When undoped AlAs (F-43m) is measured, the band gap is 2.15 eV (300 K). PBEsol gives V_As× in WZ AlAs (48-atom simulation cell) (remark: doubtful: the moment doesn't fit the electron count, so bands are partly filled on this k-mesh) a calculated max. energy gap near EF of 0.932 eV and a calculated energy of the lowest unoccupied state relative to the highest occupied state of 0.000 eV.
Measurements on Sr4Ti3O10 (I4/mmm) find a band gap of 3.39 eV (film, 49.3 nm, in the basal plane, ellipsometry and reflectivity). HISS predicts that Sr4Ti3O10 (space group I4/mmm) has a calculated max. energy gap near EF of 4.097 eV and a calculated energy of the lowest unoccupied state relative to the highest occupied state of 4.097 eV.
HSE06 gives AlB₃N₄ (space group P4̄3m) a calculated max. energy gap near EF of 4.972 eV and a calculated energy of the lowest unoccupied state relative to the highest occupied state of 4.972 eV.
DD-r2SCANH predicts that a neutral I interstitial in ScPbIO6 (space group P312) (27-atom cell) (remark: doubtful) has a calculated max. energy gap near EF of 1.590 eV.
In experiments on undoped GaAs (phase not stated), the band gap is 1.42 eV (298 K, direct, intrinsic). LDA gives a Br-on-As substitution in wurtzite GaAs (space group P63mc, no. 186) (on 1 of 24 sublattice sites) a calculated max. energy gap near EF of 0.237 eV and a calculated energy of the lowest unoccupied state relative to the highest occupied state of 0.000 eV.
r2SCAN predicts that Ga substituting for Cd in MgCd3Te4 (space group P-43m) (1 in 12) has a calculated max. energy gap near EF of 1.214 eV and a calculated energy of the lowest unoccupied state relative to the highest occupied state of 0.000 eV.
LDA predicts that Ga_Ge in PdGeSe₃ (space group C2/m) (1-in-6 replacement) has a calculated max. energy gap near EF of 0.559 eV and a calculated energy of the lowest unoccupied state relative to the highest occupied state of 0.000 eV.
HSE06 predicts that Si_Sn in SrSnGeO₅ (space group C2/c) (1-in-4 replacement) has a calculated max. energy gap near EF of 4.285 eV and a calculated energy of the lowest unoccupied state relative to the highest occupied state of 4.285 eV.
HSE06 predicts that Se substituting for O (site 2 of 3) in BaWO4 (space group P21/m) (1 in 16) has a calculated max. energy gap near EF of 3.245 eV and a calculated energy of the lowest unoccupied state relative to the highest occupied state of 3.245 eV.
In the lab, undoped ScVO4 (I41/amd) shows an optical gap of 3.49 eV (77 K, lowest band of the luminescence excitation spectrum). PBE0 gives Bi_Sc in zircon-type ScVO₄ (1-in-6 replacement) a calculated max. energy gap near EF of 4.103 eV and a calculated energy of the lowest unoccupied state relative to the highest occupied state of 4.103 eV.
HSE06 predicts that Y_Ir in arsenopyrite-type IrN₂ (1-in-12 replacement) has a calculated max. energy gap near EF of 0.551 eV and a calculated energy of the lowest unoccupied state relative to the highest occupied state of 0.551 eV.
HSE06 predicts that Al_Hg (site 1 of 2) in ordered Hg₀.₄Zn₀.₆Te (space group Cm) (1-in-6 replacement) has a calculated max. energy gap near EF of 0.801 eV and a calculated energy of the lowest unoccupied state relative to the highest occupied state of 0.000 eV.